With PBEsol, we obtain for AlCuLu in P6₃/mmc a volume of 17.9 Å³/atom.
With PBEsol, we obtain for Rb3Na2I5 in Immm a bulk modulus of 13 GPa.
With PBEsol, we obtain for VTi₃CN₃ in Pmm2 a volume of 9.2 Å³/atom.
Calculations on rock-salt CdO (-2.25% biaxial strain in the (110) plane) with optB88-vdW yield a volume of 13.2 Å³/atom. Experiment gives unstrained CdO (Fm-3m) a volume of 12.94 Å³/atom (diffraction).
Calculations on RbGeSbBr₆ in P312 with r2SCAN+D3(BJ)-ATM yield a computed band gap of 2.94 eV.
Calculations on ordered MgAs₀.₅P₃.₅ in P1 with BEEF-vdW yield a hole mass (harmonic mean over directions) of 0.386 m_e, a shear modulus (Hill average) of 36.77 GPa, a Young's modulus (Hill average) of 90.63 GPa, a highest zone-centre vibration of the computed cell of 464.4 cm⁻¹, an energy of mixing from MgP4 and MgAs4 in the P21/c structure of 14.88 meV/atom and a Poisson's ratio (Hill average) of 0.232.
Calculations on PtYAs in P6₃mc with PBEsol yield a bulk modulus of 120 GPa.
Calculations on Li₂SiS₃ in Cmc2₁ with r2SCAN yield a lattice constant a of 11.62 Å, a lattice constant b of 6.760 Å, a lattice constant c of 5.976 Å, a density of 1.954 g/cm³, a mean distance to the nearest neighbour of 2.207 Å and a shortest distance from Li to its first shell of neighbours of 2.416 Å. In experiments on Li2SiS3 (Cmc21), a = 11.664, b = 6.735, c = 5.926 Å (300 K, powder X-ray diffraction, on the paper's own axes) and the density is 1.97 g/cm³ (equilibrium orthorhombic, calculated from lattice parameters).
With evGW@r2SCAN, we obtain for SnCu₂BeSe₂S₂ in C2 a computed band gap of 1.37 eV.
With PBEsol+D3(BJ)+U, we obtain for HgZn3Se4 in R3m (on the lattice of HgZn3S4) a computed smallest direct gap of 0.622 eV.
Calculations on In₃Sc₂Sr in P4/mmm with PBEsol (remark: without LO-TO splitting) yield a highest zone-center phonon frequency of 190 cm-1.
Calculations on ordered Ti₀.₅Zr₀.₅ in Pmma with HSE06 (remark: doubtful: it includes the strain energy of another functional's geometry) yield a formation energy of 0.06 eV/atom.
Calculations on GaZnCuSe₃ in Cm with HSE06 yield a computed smallest direct gap of 1.171 eV.
With GAM, we obtain for gamma-CuTi (+2.4% biaxial strain in the (100) plane) a density of states within about 0.2 eV of the Fermi level of 0.653 states/eV per atom, a mean Fermi velocity of 3.632 10⁵ m/s, an energy relative to the unstrained cell of 7.288 meV/atom and a mean in-plane stress, positive in tension of 3.371 GPa.
Calculations on Ta3Mo3Ge2Si in P-62m with r2SCAN yield a resistivity from phonons at 300 K (in the basal plane) of 81.04 μΩ cm, a resistivity from phonons at 300 K (along c) of 35.82 μΩ cm, an electron-phonon coupling constant λ of 0.313 and an electrons' mean free path at 300 K of 5.273 nm.
Calculations on scheelite-type PbWO4 in I41/a with N12 yield a volume of 14.9 Å³/atom. Measurements on it find a volume of 14.87 Å³/atom (1 K, diffraction).
With HSE06, we obtain for B1 PbS (-0.5% uniaxial strain along [110]) (remark: without LO-TO splitting) a highest zone-center phonon frequency of 45 cm-1. Measurements on unstrained PbS (Fm-3m) find a highest zone-centre phonon of 65.04 cm⁻¹ (300 K, zone-centre TO phonon).
With r2SCAN, we obtain for ZrHf₅O₆ in P-6 a volume of 12.5 Å³/atom.
With PBEsol, we obtain for TlScSSe in P-6m2 (remark: without LO-TO splitting) a highest zone-center phonon frequency of 329 cm-1.
With HSE06, we obtain for CuAlSnTe4 in I-4 a computed smallest direct gap of 1.301 eV.
Calculations on Ga₂ZnIr₃ in P4/mmm with r2SCAN yield a density of states within about 0.2 eV of the Fermi level of 0.162 states/eV per atom.
With PET-OMAD-S (machine-learned potential), we obtain for InMg₂SrGe in I4mm a formation energy of -0.40 eV/atom.
With PET-OMAD-S (machine-learned potential), we obtain for Au₂Pt₃ in P-3m1 a formation energy of 0.05 eV/atom.
With r2SCAN, we obtain for SrO4 in C2/c a density of 4.074 g/cm³, a mean distance to the nearest neighbour of 1.575 Å, a lattice constant a of 4.903 Å, a lattice constant b of 7.947 Å, a lattice constant c of 6.356 Å and a β of the conventional cell of 93.67 °.